{"compound": "Al4NiAg2Ir", "space_group": "Fmm2", "method": "PET-OMat-S (machine-learned potential)", "volume [A^3/atom]": 14.5}
{"compound": "Ni2Mg5Ba", "space_group": "C2/m", "method": "PBEsol", "volume [A^3/atom]": 21.9}
{"compound": "Mg2RuH6", "space_group": "Fm-3m", "method": "HSE06", "volume [A^3/atom]": 7.9}
{"compound": "Cd2RbCsSb2", "space_group": "P4mm", "method": "MACE-MPA-0 (machine-learned potential)", "volume [A^3/atom]": 37.3}
{"compound": "MgCd3AsSe2I", "space_group": "P1", "method": "PET-OMat-S (machine-learned potential)", "volume [A^3/atom]": 31.6}
{"compound": "Cr4V5", "space_group": "I4/mmm", "method": "PET-MAD-S 1.6 (machine-learned potential)", "volume [A^3/atom]": 12.5}
{"compound": "GaZn4Ca5", "space_group": "P4/mmm", "method": "PBEsol", "volume [A^3/atom]": 23.6}
{"compound": "B1 GaP", "method": "PET-MAD-S 1.6 (machine-learned potential)", "volume [A^3/atom]": 16.7, "experiment": "GaP (F-43m): volume = 20.24 Å³/atom (diffraction)"}
{"compound": "hexagonal Laves phase Os2Sm", "method": "PET-OMat-S (machine-learned potential)", "volume [A^3/atom]": 18.7}
{"compound": "GaCdZnAgTe4", "space_group": "Pm", "method": "PBEsol", "volume [A^3/atom]": 30.5}
{"compound": "InCuSbS4", "space_group": "Imma", "method": "BEEF-vdW", "volume [A^3/atom]": 22.2}
{"compound": "Ni5Pt2", "space_group": "I4/mmm", "method": "MEAM (force field)", "volume [A^3/atom]": 12.3}
{"compound": "Ru2Pd6Cr", "space_group": "Immm", "method": "MACE-MPA-0 (machine-learned potential)", "volume [A^3/atom]": 14.9}
{"compound": "Cs2PdHgCl6", "space_group": "I4/mmm", "method": "PET-OMAD-S+D3(BJ) (machine-learned potential)", "volume [A^3/atom]": 26.9, "experiment": "volume = 30.03 Å³/atom (diffraction)"}
{"compound": "Pt4Cr", "space_group": "I4/m", "method": "PBEsol", "volume [A^3/atom]": 14.4}
{"compound": "CsYbI3", "space_group": "Pnma", "method": "PET-OMat-S+D3(BJ) (machine-learned potential)", "volume [A^3/atom]": 41.7}